First-principles data

Within DFT-PBEsol, RuRhAl2 in Fm-3m is found to have a near-Fermi-level density of states (DOS, window half-width ≈ 0.2 eV) of 0.295 states/eV per atom and an average Fermi velocity of 7.784 10⁵ m/s.

Within DFT-PBEsol, TaCrAlC in P-3m1 (at 20 GPa) is found to have a V/N of 12 Å3/atom.

Ta2NbC3 in C2/m (+0.8% axial strain in the [001] direction) was studied in DFT-PBE, where its maximum first-shell bond length around tantalum equals 2.248 Å and its mean lateral strain ε_lat equals -0.189 %.

Within PBE+U, Li2MoCo3O8 in Cc is found to have a lattice constant a of 5.722 Å, a lattice constant b of 9.921 Å, a c-axis length of 9.382 Å and a lattice angle β of the conventional cell of 90.20 deg.

Within AM05, CO2 in P6_222 (remark: doubtful) is found to have a hole effective mass (harmonic mean over directions) of 1.671 m_0.

FeCo3 in Pm-3m was studied in DFT-PBEsol, where its magnetic moment per atom equals 1.8 μB per atom.

Cd3SSeTe in Imm2 was studied in DFT-PBE, where its V/N equals 31 Å3/atom.

Within revTPSS, CdVO3 in Cmcm (optimized starting from the Cmc2_1 phase) (remark: doubtful: it includes the strain energy of another functional's geometry) is found to have a formation energy from the elements of -1.8 eV per atom.

ordered Hg0.5Zn0.5S0.5Te0.5 in R3m was studied in PBE0, where its theoretical Eg^dir equals 1.128 eV.

In experiments on unstrained Ba2YNbO6 (Fm-3m), the band gap is 3.8 eV (powder, diffuse reflectance). Within DFT-r2SCAN, double perovskite Ba2YNbO6 (+1.5% isotropic strain within the (110) plane) is found to have a theoretical energy band gap of 3.4 eV.

Within DFT-PBE, a 2D sheet of BiSbSeTe2 (biaxially strained in plane by +1%) (remark: without LO-TO splitting) is found to have a highest optical phonon frequency at Γ of 162 cm^-1.

Within SevenNet-0 (machine-learned potential), Mg3In2GeO8 in Cm is found to have a formation energy from the elements of -2.1 eV per atom.

TiMo4Cr3N8 in P3m1 (at 4 GPa) was studied in optB86b-vdW, where its near-Fermi-level density of states (DOS, window half-width ≈ 0.4 eV) equals 0.560 states/eV per atom.

As measured, CaZnSi2O6 (C2/c) has a volume of 11.18 Å³/atom (diffraction). petedunnite (CaZnSi2O6) in C2/c was studied in DFT-PBEsol, where its V/N equals 11 Å3/atom.

alpha-GeSe in Pnma (-3% axial strain in the [001] direction) was studied in rev-vdW-DF2, where its hole effective mass (harmonic mean over directions) equals 0.277 m_0, its energy difference ΔE with respect to the unstrained lattice equals 1.311 meV/atom and its σ (uniaxial, tension positive) equals -0.577 GPa.

Sb4OSe4Te in Cm was studied in PBE+D3(BJ), where its distance from tellurium to the closest atom in its first coordination shell equals 2.935 Å and its maximum first-shell bond length around tellurium equals 3.457 Å.

Within SevenNet-0 (machine-learned potential), NbSiC2 in P6_3mc (remark: without LO-TO splitting) is found to have a highest optical phonon frequency at Γ of 790 cm^-1.

Within DFT-PBE, Mg3Se2S in Imm2 is found to have a Debye temperature from elastic constants of 280.6 K.

In the lab, Ga2O3 (C2/m) shows a = 4.982, c = 13.433 Å (298 K, on the paper's own axes). In the lab, unstrained Ga2O3 (beta, C2/m) shows a density of 5.88 g/cm³. β-Ga2O3 in C2/m (+2% uniaxial strain along [010]) was studied in DFT-PBE, where its lattice constant a equals 12.33 Å, its lattice constant b equals 3.149 Å, its c-axis length equals 5.888 Å, its crystallographic density Dx equals 5.607 g/cc, its average nearest-neighbour interatomic distance equals 1.891 Å and its distance from oxygen to the closest atom in its first coordination shell equals 1.860 Å.

Ca2AlTaO6 in I4/m was studied in MACE-MPA-0 (machine-learned potential), where its formation energy from the elements equals -3.2 eV per atom.

Within DFT-PBEsol, TiAl3O6 in R3 (+2.25% isotropic strain within the (0001) plane) is found to have a magnetic moment per atom of 0.1 μB per atom.

Within PET-OMat-S (machine-learned potential), VTaNb2N4 in P-6m2 (P-6m2 site ordering, fraction of unlike pairs = 9%) is found to have a G_VRH of 209.7 GPa, a Young's modulus (Voigt–Reuss–Hill average) of 515.8 GPa, a highest phonon frequency at q = 0 for the cell used in the calculation of 659.7 cm^-1, an E − E(P3m1 order, 9% unlike pairs) of 0.421 meV/atom, a νH of 0.230 and a polycrystalline P-wave velocity of 7.986 km/s.

When unstrained MgAl2C2 (P-3m1) is measured, a = 3.368 Å. Within DFT-PBEsol, T2-MgAl2C2 in P-3m1 (-1.6% biaxial strain in the (11-20) plane) is found to have a lattice constant a of 3.340 Å, a c-axis length of 5.680 Å, a crystallographic density Dx of 3.060 g/cc, an average nearest-neighbour interatomic distance of 2.078 Å, a distance from carbon to the closest atom in its first coordination shell of 1.989 Å and a maximum first-shell bond length around carbon of 2.176 Å.

Within RPBE, AgBiS2 in I4_1/amd (remark: doubtful: it includes the strain energy of another functional's geometry) is found to have an energy relative to the R-3m phase of 38.98 meV/atom.

zinc-blende Si0.5Sn0.5 was studied in optB88-vdW, where its theoretical Eg^dir equals 0.444 eV.

Within DFT-r2SCAN, ordered WS0.5SeTe0.5 in P3m1 (P3m1 site ordering, fraction of unlike pairs = 0%) is found to have a theoretical energy band gap of 0.8 eV.

Within DFT-PBE, a sheet of AlPN2 (+1.6% biaxial strain in its plane) (remark: doubtful) is found to have a hole effective mass (harmonic mean over directions) of 1.434 m_0.

Within DFT-PBEsol, ordered Cd0.5Zn0.5S in P3m1 (+1% isotropic strain within the (0001) plane) (remark: without LO-TO splitting) is found to have a highest optical phonon frequency at Γ of 322 cm^-1.

InBN2 in Aem2 was studied in vdW-DF-C09, where its theoretical energy band gap equals 1.0 eV.

ordered Sn0.5Ge0.5Si2N4 in Pm was studied in PBE+D3 (remark: doubtful: it includes the strain energy of another functional's geometry), where its formation energy from the elements equals -0.8 eV per atom.

Sn4CdSTe4 in R3m was studied in DFT-PBE, where its V/N equals 30 Å3/atom.

TaCrN2 in P4/mmm (+4.5% biaxial strain in the (001) plane) was studied in optB86b-vdW, where its near-Fermi-level density of states (DOS, window half-width ≈ 0.2 eV) equals 0.451 states/eV per atom, its average Fermi velocity equals 6.156 10⁵ m/s, its spin polarization near EF equals 10.76 %, its largest local magnetic moment (spin contribution) equals 2.767 μB, its energy difference ΔE with respect to the unstrained lattice equals 67.77 meV/atom and its average in-plane normal stress (+ tensile, − compressive) equals 21.44 GPa.